DFT results

BaY2O4 (Fd-3m) / PBEsol / lowest zone-center optical phonon frequency (negative if imaginary): 108.0 cm⁻¹ / direction-averaged optical dielectric constant: 3.986 / n_avg (long-wavelength limit, mean over directions): 1.996 / birefringence Δn (n_e − n_o): 0.000
hexagonal PdNiP (P-62m, No. 189), with the lattice vectors of PdNiAs / r2SCAN / lowest zone-center optical phonon frequency (negative if imaginary): 53.12 cm⁻¹
orthorhombic GaAl2N3 (Imm2, No. 44), P = 20 GPa / r²SCAN+D3(BJ) / lowest zone-center optical phonon frequency (negative if imaginary): 219.0 cm⁻¹ / direction-averaged optical dielectric constant: 4.457 / n_avg (long-wavelength limit, mean over directions): 2.111; vs observed: GaAl2N3 (alloy, P63mc): refractive index = 2.211 (film, along c, prism coupling at 632.8 nm)
orthorhombic Ca2ZnO3 (Immm, No. 71) / HSE06 / lowest zone-center optical phonon frequency (negative if imaginary): -164.0 cm⁻¹